HSE06 gives Nb substituting for Hf in Zn2HfO4 [Pbam] (1 in 4) a theoretical widest gap near the Fermi level of 2.273 eV, a theoretical gap between filled and empty levels of 1.819 eV, a net spin moment of the cell of 1 μB and a largest spin moment on one atom of 0.780 μB. r2SCAN+rVV10 predicts that Sc substituting for Bi in MgBi2O6 [P42/mnm] (1 in 8) (remark: doubtful: the moment doesn't fit the electron count, so bands are partly filled on this k-mesh) has a theoretical widest gap near the Fermi level of 0.261 eV and a theoretical gap between filled and empty levels of 0.000 eV. When undoped MgBi2O6 (trirutile, P42/mnm) is measured, the band gap is 1.61 eV. r2SCANh gives a Te atom occupying a Ta lattice site in O5Ta2 [Cmmm, No. 65] (doped with 12.5% tellurium) a theoretical widest gap near the Fermi level of 1.567 eV and a theoretical gap between filled and empty levels of 0.000 eV. As measured, undoped O5Ta2 (phase not stated) has a band gap of 4.1 eV (approximate value). HSE06 predicts that cubic O7V2Zr [Pa-3, No. 205] has a theoretical widest gap near the Fermi level of 4.054 eV and a theoretical gap between filled and empty levels of 4.054 eV. Measurements on it find an optical gap of 2.05 eV (ceramic, 298 K, UV-vis absorption). HSE06 predicts that P substituting for O (3-fold site) in Y2ScAlO6 [C2/m] (1 in 36) has a theoretical widest gap near the Fermi level of 2.381 eV, a theoretical gap between filled and empty levels of 1.760 eV, a net spin moment of the cell of 1 μB and a largest spin moment on one atom of 0.397 μB. PBE0 gives CrVO4-type InO4P a theoretical widest gap near the Fermi level of 5.208 eV and a theoretical gap between filled and empty levels of 5.208 eV. As measured, it has a band gap of 3.8 eV. HSE06 predicts that triclinic Ag2Mo2O7 (remark: doubtful: this method may have relaxed the cell to another structure than the given one) has a theoretical widest gap near the Fermi level of 3.442 eV and a theoretical gap between filled and empty levels of 3.442 eV. In the lab, it shows a band gap of 2.63 eV (diffuse reflectance). HISS predicts that Cl substituting for O (5-fold site) in Na2AuCoO4 [Amm2] (1 in 16) (remark: not the ground state) has a theoretical widest gap near the Fermi level of 3.804 eV, a theoretical gap between filled and empty levels of 3.804 eV, a net spin moment of the cell of 9 μB and a largest spin moment on one atom of 2.588 μB. TASK predicts that a Cr atom occupying a Se lattice site (site 1 of 2) in gamma-GaSe (1 out of 14) has a theoretical widest gap near the Fermi level of 0.567 eV and a theoretical gap between filled and empty levels of 0.000 eV. In the lab, undoped GaSe (R3m) shows a band gap of 2.0 eV. rMS-RPBEl predicts that Li8O6Pt [R-3, No. 148] has a theoretical widest gap near the Fermi level of 2.637 eV and a theoretical gap between filled and empty levels of 2.637 eV. B3LYP gives an Ag atom occupying a Mg lattice site in zinc blende MgSe (1 out of 27) a theoretical widest gap near the Fermi level of 2.727 eV, a net spin moment of the cell of 1 μB and a largest spin moment on one atom of 0.171 μB. Measurements on undoped MgSe (zinc blende, F-43m) find a band gap of 4.05 eV (300 K). GW (G₀W₀@r2SCAN) predicts that a neutral missing Si atom in Ge2HfO8Si [Pm, No. 6] (48 atoms per supercell) has a theoretical widest gap near the Fermi level of 2.172 eV and a theoretical gap between filled and empty levels of 1.249 eV.